DFT results

1. trigonal silicon carbide (P3m1): DFT (PBEsol) calculated smallest direct gap 2.139 eV; vs measured: SiC (3C, F-43m): smallest direct gap = 6.0 eV (298 K)
2. spinel zinc aluminum selenide: revPBE calculated smallest direct gap 1.402 eV; vs measured: ZnAl2Se4 (I-4): band gap = 3.52 eV (at 13 K, by optical spectroscopy, on a single crystal)
3. c-boron phosphide, -0.5% uniaxial strain along [110]: GW (G0W0@PBE) calculated smallest direct gap 4.248 eV; vs measured: BP (F-43m): smallest direct gap = 4.25 eV (film, photo- and electroreflectance)
4. c-boron nitride, -3% biaxial strain in the (001) plane: HSE06@PBE calculated smallest direct gap 10.60 eV; vs measured: BN (hexagonal (layered), P63/mmc): smallest direct gap = 6.42 eV (film, 300 K, photocurrent excitation spectroscopy)
5. Bi2O2Se (I4/mmm), +2.25% biaxial strain in the (001) plane, other dimensions held: HSE06@PBE calculated smallest direct gap 1.905 eV
6. trigonal CaCd2P2 (P-3m1), -1.2% biaxial strain in the (0001) plane: PBE0@PBE calculated smallest direct gap 2.355 eV; vs measured: unstrained CaCd2P2 (P-3m1): band gap = 1.58 eV (powder, photoluminescence)
7. rhombohedral ordered In0.5Sc0.5N (R3m): r2SCAN meta-GGA calculated smallest direct gap 1.731 eV
8. cubic magnesium silicide (Fm-3m), -2.25% biaxial strain in the (001) plane: r2SCAN meta-GGA calculated smallest direct gap 2.469 eV; vs measured: unstrained Mg2Si (Fm-3m): smallest direct gap = 2.17 eV
9. GaInN2 (P3m1): HSEsol calculated smallest direct gap 1.403 eV; vs measured: In0.5Ga0.5N (alloy, wurtzite, P63mc): band gap = 1.75 eV (film, 295 K, optical absorption)
10. InB2N3 (P3m1): GW (G0W0@PBE) calculated smallest direct gap 1.275 eV
11. Li2CN2 (I4/mmm), +3% biaxial strain in the (001) plane, other dimensions held: HSE06 hybrid DFT calculated smallest direct gap 4.836 eV
12. AlBN2 (P-4m2), +3% biaxial strain in the (001) plane: GW (G0W0@PBE) calculated smallest direct gap 4.311 eV
13. vacancy-ordered double perovskite rubidium hexachlorostannate (Fm-3m): GW (G0W0@PBE) calculated smallest direct gap 5.077 eV; vs measured: optical gap = 4.42 eV (powder, diffuse reflectance)
14. zinc-blende gallium phosphide, +0.8% biaxial strain in the (001) plane: DFT (PBE) calculated smallest direct gap 1.429 eV; vs measured: unstrained GaP (F-43m): smallest direct gap = 2.76 eV (300 K)
15. rhombohedral KYS2 (R-3m), at 4 GPa: r2SCAN meta-GGA calculated smallest direct gap 3.312 eV
16. tetragonal mercury dihydride (P42/mnm): HSE03 calculated smallest direct gap 3.545 eV